1. Rb2Al2Sb3 in Pbca, #61: r2SCAN+rVV10 volume 34.0 Å³/atom
2. CoCdIn2 in P4_2/mnm, #136: r2SCAN+rVV10 volume 19.8 Å³/atom
3. Pm6CuS5 in C2/m, #12: r²SCAN volume 23.5 Å³/atom
4. Sc5Rh2Ga5 in Immm: r²SCAN volume 18.0 Å³/atom
5. Al4(P2S6)3 in C2, #5: r2SCAN+rVV10 volume 20.4 Å³/atom
6. boron subarsenide (B6As): r2SCAN+rVV10 volume 9.2 Å³/atom
7. Ti2Sn in I4/mcm, #140: r²SCAN volume 19.5 Å³/atom [expt.: Ti2Sn (P63/mmc): volume = 17.81 Å³/atom (diffraction)]
8. calcium fluoride in Fm-3m, #225: r²SCAN volume 13.4 Å³/atom [expt.: volume = 13.59 Å³/atom (diffraction)]